* MgCuFeMo [P4mm, no. 99]: GGA-PBE average DOS within approximately ±0.2 eV of the Fermi level 0.688 states/eV per atom, ⟨vF⟩ 3.220 10⁵ m/s, spin polarization ratio near the Fermi energy -32.83 %, largest local magnetic moment (spin contribution) 2.470 μB
* B2 AlCo: WC+SOC average DOS within approximately ±0.2 eV of the Fermi level 0.447 states/eV per atom, ⟨vF⟩ 3.074 10⁵ m/s
* MnFeCo3Pd3 [P4mm], +0.8% biaxial strain in the (001) plane: GGA-PBE average DOS within approximately ±0.2 eV of the Fermi level 0.926 states/eV per atom, spin polarization ratio near the Fermi energy -64.76 %, largest local magnetic moment (spin contribution) 3.706 μB, strain energy 0.445 meV atom⁻¹, average in-plane stress (σxx + σyy)/2 (tensile > 0) 0.849 GPa
* BaWSb2 [I4/mmm]: revTPSS average DOS within approximately ±0.2 eV of the Fermi level 0.461 states/eV per atom
* In₂ScSb₂As [P-6m2, no. 187]: PBE+D3(BJ) (remark: doubtful) average DOS within approximately ±0.2 eV of the Fermi level 0.101 states/eV per atom
* Ga4S3Te3 [C2/m]: GGA-PBE average DOS within approximately ±0.2 eV of the Fermi level 0.253 states/eV per atom
* In₄CuPd [I422, no. 97]: GGA-PBEsol average DOS within approximately ±0.2 eV of the Fermi level 0.418 states/eV per atom
* VAlAs₂I₂ [Cm, no. 8]: PBE+D3(BJ) average DOS within approximately ±0.2 eV of the Fermi level 0.296 states/eV per atom, spin polarization ratio near the Fermi energy 18.92 %, largest local magnetic moment (spin contribution) 0.803 μB
* L10 PdPt: DFT-LDA average DOS within approximately ±0.2 eV of the Fermi level 1.913 states/eV per atom, ⟨vF⟩ 3.247 10⁵ m/s
* ordered ZrS₁.₅Te₀.₅ [P3m1, no. 156], +1.5% biaxial strain in the (0001) plane: DFT-LDA average DOS within approximately ±0.2 eV of the Fermi level 0.415 states/eV per atom
* SnTaS₃Se, 2D sheet, +1% biaxial strain in its plane: GGA-PBEsol average DOS within approximately ±0.2 eV of the Fermi level 0.366 states/eV per atom, strain energy 1.744 meV atom⁻¹, avg. in-plane σ2D (tension > 0) 0.680 N/m
* TiGeSi [C2/c, no. 15], +0.5% uniaxial strain along [100]: r²SCAN average DOS within approximately ±0.2 eV of the Fermi level 0.339 states/eV per atom
* Hf4C3N [Pm-3m]: r²SCAN average DOS within approximately ±0.2 eV of the Fermi level 0.151 states/eV per atom, polycrystalline shear modulus in the Voigt-Reuss-Hill approximation 209.5 GPa, Hill-averaged Young's modulus 497.3 GPa, elastic constant C11 561.9 GPa, elastic constant C12 116.2 GPa, elastic constant C44 201.0 GPa
* Cr3NiAs4 [P-3m1]: GGA-PBEsol average DOS within approximately ±0.2 eV of the Fermi level 0.723 states/eV per atom, spin polarization ratio near the Fermi energy 12.85 %, largest local magnetic moment (spin contribution) 2.238 μB
* ordered ReS₁.₅Te₀.₅ [P3m1, no. 156], on the lattice of W2S3Te: rSCAN average DOS within approximately ±0.2 eV of the Fermi level 0.566 states/eV per atom, spin polarization ratio near the Fermi energy 20.16 %, largest local magnetic moment (spin contribution) 0.660 μB
* Ge3S2Se2Te2 [C2/m]: r²SCAN+rVV10 average DOS within approximately ±0.2 eV of the Fermi level 0.418 states/eV per atom
* B1 LuS: PBE+D3(BJ) average DOS within approximately ±0.2 eV of the Fermi level 0.409 states/eV per atom, ⟨vF⟩ 9.455 10⁵ m/s
* BiCaI [Fmmm, no. 69], at 2 GPa: GGA-PBEsol average DOS within approximately ±0.2 eV of the Fermi level 0.246 states/eV per atom
* Sn₂Si₃CGe₄ [R3m, no. 160], +3% biaxial strain in the (0001) plane: GGA-PBE average DOS within approximately ±0.2 eV of the Fermi level 0.087 states/eV per atom, strain energy 18.41 meV atom⁻¹, average in-plane stress (σxx + σyy)/2 (tensile > 0) 4.238 GPa
* orthorhombic NiGe [Pnma]: GGA-PBEsol average DOS within approximately ±0.2 eV of the Fermi level 0.299 states/eV per atom
* TaN [P6₃/mmc, no. 194]: LDA+SOC average DOS within approximately ±0.2 eV of the Fermi level 0.172 states/eV per atom
* ZrHf₂Se₅Te [Cm, no. 8], -1.5% biaxial strain in the (100) plane: PBE+D3(BJ) (remark: doubtful) average DOS within approximately ±0.2 eV of the Fermi level 0.147 states/eV per atom
* WCrN₂ [Imm2, no. 44]: AM05 average DOS within approximately ±0.2 eV of the Fermi level 0.620 states/eV per atom, ⟨vF⟩ 3.077 10⁵ m/s, spin polarization ratio near the Fermi energy 14.86 %, largest local magnetic moment (spin contribution) 0.954 μB
* Al₃Co₃TaTi [Pmm2, no. 25], at 1.5 GPa: DFT-LDA average DOS within approximately ±0.2 eV of the Fermi level 0.922 states/eV per atom
* Ni2GeSi [P21]: DFT-LDA average DOS within approximately ±0.2 eV of the Fermi level 0.365 states/eV per atom
* ε-TiO: GGA-PBE (remark: doubtful) average DOS within approximately ±0.2 eV of the Fermi level 0.146 states/eV per atom
* Ru2IrNi [Pmm2], +0.5% uniaxial strain along [100]: GGA-PBE average DOS within approximately ±0.2 eV of the Fermi level 1.269 states/eV per atom, ⟨vF⟩ 2.969 10⁵ m/s, strain energy 0.276 meV atom⁻¹, longitudinal stress in uniaxial tension (+) or compression (−) 1.695 GPa
* rutile WO₂: LDA+U average DOS within approximately ±0.2 eV of the Fermi level 0.246 states/eV per atom
* NiCdS₂ [R3m, no. 160]: GGA-PBE average DOS within approximately ±0.2 eV of the Fermi level 0.726 states/eV per atom, ⟨vF⟩ 3.030 10⁵ m/s, spin polarization ratio near the Fermi energy -36.23 %, largest local magnetic moment (spin contribution) 0.831 μB
* CoPt₂TiSi₄ [Pm, no. 6]: r²SCAN+rVV10 average DOS within approximately ±0.2 eV of the Fermi level 0.298 states/eV per atom
* SnCuMgGeO₆ [R3, no. 146]: TPSS average DOS within approximately ±0.2 eV of the Fermi level 0.409 states/eV per atom, spin polarization ratio near the Fermi energy -100 %, largest local magnetic moment (spin contribution) 0.646 μB
* Fe₂Sr₂OS₂F₂ [I4/mmm, no. 139], spins ferromagnetic: PW91 average DOS within approximately ±0.2 eV of the Fermi level 0.404 states/eV per atom, spin polarization ratio near the Fermi energy -41.23 %, largest local magnetic moment (spin contribution) 3.264 μB; vs measured: Fe2Sr2OS2F2 (I4/mmm): ordered moment 3.3 μB (for Fe, 12 K, neutron powder diffraction)